First-principles data

* MoCSi (space group I4mm), +3% biaxial strain in the (001) plane, other dimensions held: rSCAN density of states within about 0.2 eV of the Fermi level 0.688 states/eV per atom, mean Fermi velocity 4.206 10⁵ m/s
* ZrSe2, atomically thin sheet, constrained to the SnSe2 lattice: DFT (PBEsol) electron affinity 5.1 eV
* trigonal B3InN2As2 (space group P3m1): GFN1-xTB (tight binding) volume 12 Å³/atom
* NiCl2 (space group Fm-3m): DFT-LDA mean Fermi velocity 1.944 10⁵ m/s, largest spin moment on one atom 1.342 μB, energy relative to the R-3m structure 534.3 meV/atom [experiment: NiCl2 (CdCl2 type, R-3m): ordered moment 2.11 μB (for Ni)]
* monoclinic Cd3Zn2Se4Te (space group Cm): revPBE (remark: doubtful: it includes the strain energy of another functional's geometry) formation energy -0.6 eV/atom
* wurtzite AlAs (space group P63mc): DFT-LDA volume 22 Å³/atom [experiment: AlAs (F-43m): volume 22.67 Å³/atom (diffraction)]
* LiAlS2 (space group R3m): DFT (PBEsol) static dielectric constant 8
* orthorhombic TiSi (space group Cmmm), -2% uniaxial deformation along [001]: DFT (PBEsol) lattice constant a 3.635 Å, lattice constant b 4.167 Å, lattice constant c 3.713 Å, density 4.485 g/cm³, mean distance to the nearest neighbour 2.598 Å, shortest distance from Ti to its first shell of neighbours 2.598 Å [experiment: unstrained TiSi (FeB type, Pnma): density 4.34 g/cm³]